Formula	Space group	Case	Theory	Result	experiment
MgZn5O6	P-4m2	-	HSE06@PBE	calculated band-gap energy 2.6 eV	-
O3-NaRhO2	-	under biaxial strain of +3% in the (0001) plane, other dimensions fixed	PBEsol	wavenumber of the lowest-lying optical phonon at the Brillouin zone centre (negative if imaginary) 148.1 cm⁻¹; ε_∞ (isotropic average) 7.261; orientationally averaged refractive index in the long-wavelength limit 2.695	-
GeSSe	P3m1	-	MACE-MPA-0+D3(BJ) (machine-learned potential)	bulk elastic modulus 44 GPa	-
SrPbAl4Te8	P422	-	PET-MAD-S 1.6 (machine-learned potential)	volume per atom 33 Å³/atom	-
Na2PtGeO4	P-3m1	-	PBE	electronic DOS in a window of about ±0.2 eV centered on the Fermi energy 0.508 states/eV per atom	-
ordered W0.5Mo0.5S2	P-6m2	-	GW (G₀W₀@PBE)	calculated band-gap energy 1.3 eV	W0.5Mo0.5S2 (alloy, P63/mmc): band gap = 1.4 eV (photoluminescence at ambient conditions)
YPb2BiO6	Fm-3m	-	HSEsol	calculated direct band gap 3.309 eV	-
1T-Li2MnO2	-	under uniaxial strain of +1% in the [0001] direction	PBEsol	magnetic moment 1.0 μB/atom	-
ordered Zr0.5Ti4.5Ge3	Amm2	under 9 GPa pressure	r2SCAN	unit-cell parameter a 5.113 Å; lattice constant b 13.12 Å; c-axis lattice parameter 7.380 Å; crystallographic density D_x 6.423 g/cm3; average nearest-neighbor distance 2.554 Å; shortest Ge–neighbor distance in the first coordination shell 2.530 Å	-
Mg4VN4	P-43m	+1.2% biaxial strain parallel to (110)	PBEsol	volume per atom 12 Å³/atom	-
6H-CdI2	P3m1	-	HSE06	calculated direct band gap 3.301 eV	CdI2 (P63mc): smallest direct gap = 3.8 eV (at an unstated temperature, by optical reflectivity, on a single crystal)
MgZn5S6	Cm	-	PBE	unit-cell parameter a 14.36 Å; lattice constant b 3.876 Å; c-axis lattice parameter 9.243 Å; crystallographic density D_x 3.640 g/cm3; average nearest-neighbor distance 2.362 Å; interaxial angle β in the conventional cell 105.5 degrees	-